Q: What does mBJ give for Cd4SeTe3 (Cm, No. 8) (biaxially strained by +1.2% in the (100) plane)?
A: The hole mass (harmonic mean over directions) is 0.354 m_e.

Q: What does PBE+D3 give for AlB5As6 (P-62m, No. 189) (remark: doubtful)?
A: The hole mass (harmonic mean over directions) is 0.335 m_e.

Task: estimate the LDA result for plumbous bromide (PbBr2) (Cmce, No. 64) (biaxially strained by +2% in the (001) plane).
Answer: energy relative to the unstrained cell 2.583 meV/atom and mean in-plane stress, positive in tension 0.613 GPa

Task: estimate the PBE result for an atomically thin sheet of BiSbS3.
Answer: mean electron effective mass 0.15 m_e

Task: estimate the rSCAN result for Zr4AlGe (P-6m2, No. 187) (with the lattice vectors of Zr4AlPb).
Answer: density of states within about 0.2 eV of the Fermi level 0.812 states/eV per atom

Task: estimate the PBE result for Ti2Ru4PtAl3 (R3m, No. 160) (uniaxial strain ε = +3% along [0001]).
Answer: density of states within about 0.2 eV of the Fermi level 0.361 states/eV per atom, energy relative to the unstrained cell 9.783 meV/atom and uniaxial stress, positive in tension 7.309 GPa

Task: estimate the r2SCAN result for PbV2O4 (Cmmm, No. 65).
Answer: net magnetic moment 0.57 μB/atom

Experiment gives KBe2BO3F2 (R32) a = 4.427, c = 18.744 Å and a density of 2.41 g/cm³ (single crystal).
Q: What does PBEsol give for KBe2BO3F2 (R32) (started as R32)?
A: The lattice constant a is 4.424 Å, the lattice constant c is 18.73 Å, the density is 2.416 g/cm³, the mean distance to the nearest neighbour is 1.593 Å and the shortest distance from Be to another atom is 1.526 Å.

Q: What does PBEsol give for InGa5As6 (P3m1, No. 156) (uniaxial strain ε = -2% along [0001])?
A: The volume is 23.3 Å³/atom.

Task: estimate the LDA result for AgCu2Ni (F-43m, No. 216) (with the lattice vectors of AgCu2Al).
Answer: density of states within about 0.2 eV of the Fermi level 0.462 states/eV per atom, mean Fermi velocity 5.759 10⁵ m/s and largest spin moment on one atom 0.000 μB

Task: estimate the PBE result for Sc4InN5 (R-3m, No. 166) (remark: without LO-TO splitting).
Answer: highest zone-center phonon frequency 625 cm-1

Measurements on CsH2PO4 (P21/m) find a = 7.912, b = 6.383, c = 4.88 Å (X-ray diffraction, on the paper's own axes). Measurements on unstrained CsH2PO4 (P21/m) find a density of 3.304 g/cm³ (298 K).
Task: estimate the PBE result for caesium dihydrogen phosphate (CsH2PO4) (P2_1/m, No. 11) (biaxially strained by +1.5% in the (001) plane).
Answer: lattice constant a 5.028 Å, lattice constant b 6.548 Å, lattice constant c 7.915 Å, density 3.054 g/cm³, mean distance to the nearest neighbour 1.486 Å and shortest distance from O to its first shell of neighbours 1.014 Å

Task: estimate the RPBE result for Ge2Al2Te5 (P-3m1, No. 164) (remark: doubtful: it includes the strain energy of another functional's geometry).
Answer: formation energy -0.20 eV/atom

Q: What does MEAM (force field) give for Mn3Fe4Co (C2/m, No. 12) (uniaxial strain ε = +2% along [100])?
A: The energy relative to the unstrained cell is 2.623 meV/atom and the uniaxial stress, positive in tension is 3.616 GPa.

Q: What does HSE06 give for SiGe (I-4m2, No. 119)?
A: The calculated smallest direct gap is 1.204 eV.

Q: What does PET-MAD-S 1.6 (machine-learned potential) give for BaAl4Si3 (P4/mmm)?
A: The bulk modulus is 50 GPa.